tetragonal ordered Sr<sub>0.5</sub>Ca<sub>0.5</sub>IrSi (P4mm, No. 99) by PBEsol → lattice constant a 4.081 Å, lattice constant c 7.550 Å, density 7.504 g/cm³, mean distance to the nearest neighbour 2.642 Å
tetragonal BeCN<sub>2</sub> (I-4m2, No. 119) by r2SCAN → lattice constant a 2.971 Å, lattice constant c 8.587 Å, density 2.148 g/cm³, mean distance to the nearest neighbour 1.355 Å, shortest distance from C to its first shell of neighbours 1.223 Å, longest distance from C to its first shell of neighbours 1.223 Å
monoclinic ordered In<sub>0.25</sub>Ga<sub>0.25</sub>Al<sub>0.5</sub>P<sub>0.5</sub>Sb<sub>0.5</sub> (P2, No. 3), -1.2% biaxial strain in the (001) plane by HSE06 → lattice constant a 5.818 Å, lattice constant b 5.864 Å, lattice constant c 5.977 Å, density 4.430 g/cm³, mean distance to the nearest neighbour 2.486 Å, shortest distance from In to its first shell of neighbours 2.570 Å
tetragonal PdPt (I4<sub>1</sub>/amd, No. 141) by r2SCAN → lattice constant a 3.939 Å, lattice constant c 7.765 Å, density 16.62 g/cm³, mean distance to the nearest neighbour 2.765 Å
rhombohedral PbGa<sub>2</sub>Br<sub>6</sub> (R3, No. 146) by HSE06+D3 → lattice constant a 6.995 Å, lattice constant c 22.75 Å, density 4.269 g/cm³, mean distance to the nearest neighbour 2.472 Å
InGa5As3Sb3 (P3m1), +2.4% biaxial strain in the (0001) plane by r2SCAN → lattice constant a 4.334 Å, lattice constant c 20.47 Å, density 5.255 g/cm³, mean distance to the nearest neighbour 2.577 Å, shortest distance from In to its first shell of neighbours 2.648 Å, longest distance from In to its first shell of neighbours 2.655 Å
Gd2Si2O7 (C2/m) by PBEsol → lattice constant a 6.947 Å, lattice constant b 9.084 Å, lattice constant c 4.750 Å, density 5.459 g/cm³, mean distance to the nearest neighbour 1.752 Å, β of the conventional cell 101.5 ° [experimental value: Gd2Si2O7 (type E (orthorhombic), Pna21): density 5.51 g/cm³ (powder, X-ray density)]
monoclinic ordered Zr<sub>0.5</sub>Ti<sub>0.5</sub>Se<sub>2</sub> (P2/m, No. 10) by rVV10 → lattice constant a 6.101 Å, lattice constant b 3.707 Å, lattice constant c 6.425 Å, density 5.199 g/cm³, mean distance to the nearest neighbour 2.627 Å, β of the conventional cell 90.08 °
hexagonal AgLaAs (P6<sub>3</sub>/mmc, No. 194) by r2SCAN → lattice constant a 4.444 Å, lattice constant c 8.390 Å, density 7.446 g/cm³, mean distance to the nearest neighbour 2.815 Å
rhombohedral Au<sub>3</sub>Hf (R-3m, No. 166) by r2SCAN → lattice constant a 5.935 Å, lattice constant c 7.275 Å, density 17.27 g/cm³, mean distance to the nearest neighbour 2.967 Å, mean distance from Hf to its 12 nearest neighbours 2.968 Å
orthorhombic ordered In<sub>0.5</sub>Ga<sub>0.5</sub>As<sub>0.5</sub>Sb<sub>0.5</sub> (I2<sub>1</sub>2<sub>1</sub>2<sub>1</sub>, No. 24) by r2SCAN → lattice constant a 6.125 Å, lattice constant b 6.130 Å, lattice constant c 12.18 Å, density 5.536 g/cm³, mean distance to the nearest neighbour 2.579 Å
orthorhombic AuCa<sub>2</sub> (Cmce, No. 64) by r2SCAN → lattice constant a 4.438 Å, lattice constant b 7.046 Å, lattice constant c 13.06 Å, density 4.508 g/cm³, mean distance to the nearest neighbour 2.923 Å, shortest distance from Ca to its first shell of neighbours 2.923 Å
Mg7In (Fm-3m) by r2SCAN → lattice constant a 8.976 Å, density 2.617 g/cm³, mean distance to the nearest neighbour 3.174 Å
tetragonal PbNi<sub>3</sub> (I4/mmm, No. 139) by r2SCAN → lattice constant a 3.835 Å, lattice constant c 7.233 Å, density 11.97 g/cm³, mean distance to the nearest neighbour 2.635 Å, mean distance from Pb to its 12 nearest neighbours 2.661 Å
2H-MoTe<sub>2</sub> (P6<sub>3</sub>/mmc, No. 194), +2.25% uniaxial strain along [1-100] by rev-vdW-DF2 → lattice constant a 3.605 Å, lattice constant c 14.04 Å, density 7.486 g/cm³, mean distance to the nearest neighbour 2.739 Å, shortest distance from Te to its first shell of neighbours 2.739 Å, longest distance from Te to its first shell of neighbours 2.755 Å [experimental value: unstrained MoTe2 (P63/mmc): density 7780 kg/m³; unstrained MoTe2 (P63/mmc): a = 3.52, c = 13.91 Å (single crystal, 100 K, single-crystal X-ray diffraction)]
tetragonal Sn<sub>2</sub>Ti (I4/mcm, No. 140) by r2SCAN → lattice constant a 6.900 Å, lattice constant c 5.798 Å, density 6.865 g/cm³, mean distance to the nearest neighbour 2.888 Å, mean distance from Ti to its 10 nearest neighbours 2.890 Å
orthorhombic CClF<sub>3</sub> (Cmc2<sub>1</sub>, No. 36) by HSE06+D3 → lattice constant a 7.281 Å, lattice constant b 9.702 Å, lattice constant c 4.777 Å, density 2.056 g/cm³, mean distance to the nearest neighbour 1.414 Å, shortest distance from F to its first shell of neighbours 1.333 Å
monoclinic GaInCdSe<sub>2</sub>Te<sub>2</sub> (C2, No. 5) by r2SCAN → lattice constant a 8.574 Å, lattice constant b 11.46 Å, lattice constant c 6.158 Å, density 5.352 g/cm³, mean distance to the nearest neighbour 2.550 Å, β of the conventional cell 133.3 °
tetragonal PbGe<sub>4</sub>C (I-4m2, No. 119), at 3 GPa by r2SCAN → lattice constant a 3.799 Å, lattice constant c 17.11 Å, density 6.858 g/cm³, mean distance to the nearest neighbour 2.311 Å, mean distance from the Pb site to its 4 nearest neighbours 2.625 Å
orthorhombic Mg<sub>2</sub>BaSeS<sub>2</sub> (Immm, No. 71), +3% uniaxial strain along [001] by r2SCAN → lattice constant a 4.114 Å, lattice constant b 5.228 Å, lattice constant c 13.70 Å, density 3.708 g/cm³, mean distance to the nearest neighbour 2.679 Å, shortest distance from S to its first shell of neighbours 2.518 Å
tetragonal MnCuYGe<sub>2</sub> (I-4m2, No. 119) by PBEsol → lattice constant a 3.992 Å, lattice constant c 10.44 Å, density 7.042 g/cm³, mean distance to the nearest neighbour 2.551 Å
EuOH (R-3m), -4.5% biaxial strain in the (0001) plane by PBEsol → lattice constant a 3.645 Å, lattice constant c 19.44 Å, density 7.528 g/cm³, mean distance to the nearest neighbour 2.247 Å, shortest distance from O to its first shell of neighbours 2.194 Å, longest distance from O to its first shell of neighbours 2.415 Å
ScMo5 (C2/m), -0.75% biaxial strain in the (001) plane by r2SCAN → lattice constant a 10.08 Å, lattice constant b 3.154 Å, lattice constant c 6.389 Å, density 9.026 g/cm³, mean distance to the nearest neighbour 2.701 Å, shortest distance from Mo to its first shell of neighbours 2.636 Å
Mg3Te2S (Cc), at 1.5 GPa by r2SCAN → lattice constant a 7.495 Å, lattice constant b 13.02 Å, lattice constant c 7.459 Å, density 3.480 g/cm³, mean distance to the nearest neighbour 2.551 Å, shortest distance from Te to its first shell of neighbours 2.749 Å
tetragonal ordered CuGa<sub>0.5</sub>Al<sub>0.5</sub>S<sub>2</sub> (I-4, No. 82) by r2SCAN → lattice constant a 5.308 Å, lattice constant c 10.49 Å, density 3.956 g/cm³, mean distance to the nearest neighbour 2.278 Å
tetragonal ordered Cd<sub>0.75</sub>Hg<sub>0.25</sub>TlCl (I-42m, No. 121) by r2SCAN → lattice constant a 6.165 Å, lattice constant c 18.75 Å, density 6.976 g/cm³, mean distance to the nearest neighbour 3.030 Å, shortest distance from Hg to its first shell of neighbours 3.083 Å, longest distance from Hg to its first shell of neighbours 3.083 Å
rhombohedral Ga<sub>5</sub>N<sub>3</sub>As<sub>2</sub> (R3m, No. 160) by r2SCAN → lattice constant a 3.499 Å, lattice constant c 43.76 Å, density 5.804 g/cm³, mean distance to the nearest neighbour 2.067 Å, shortest distance from N to its first shell of neighbours 1.929 Å, longest distance from N to its first shell of neighbours 2.098 Å
Ag2ScF5 (Immm) by r2SCAN → lattice constant a 4.023 Å, lattice constant b 5.645 Å, lattice constant c 10.17 Å, density 5.116 g/cm³, mean distance to the nearest neighbour 2.119 Å, shortest distance from F to its first shell of neighbours 2.006 Å
rhombohedral ordered Sn<sub>0.9</sub>Si<sub>0.1</sub> (R3m, No. 160), +3% biaxial strain in the (0001) plane by r2SCAN → lattice constant a 4.706 Å, lattice constant c 55.17 Å, density 5.162 g/cm³, mean distance to the nearest neighbour 2.798 Å, shortest distance from Sn to its first shell of neighbours 2.618 Å, longest distance from Sn to its first shell of neighbours 2.868 Å
hexagonal Zr<sub>2</sub>S (P6<sub>3</sub>/mmc, No. 194), +0.75% uniaxial strain along [0001] by r2SCAN → lattice constant a 3.439 Å, lattice constant c 12.01 Å, density 5.790 g/cm³, mean distance to the nearest neighbour 2.659 Å, shortest distance from Zr to its first shell of neighbours 2.659 Å, longest distance from Zr to its first shell of neighbours 2.659 Å
Sn2Pt2S2Te5Se (Cm) by PBEsol (remark: doubtful) → lattice constant a 11.09 Å
Cd4HgS5 (R3m), at 8 GPa by HSE06 → lattice constant a 4.025 Å, lattice constant c 49.20 Å, density 5.849 g/cm³, mean distance to the nearest neighbour 2.462 Å, mean distance from the S site to its 4 nearest neighbours 2.463 Å [experimental value: Cd4HgS5 (phase not stated) at ambient pressure: density 5.492 g/cm³ (orthorhombic, X-ray density from lattice parameters)]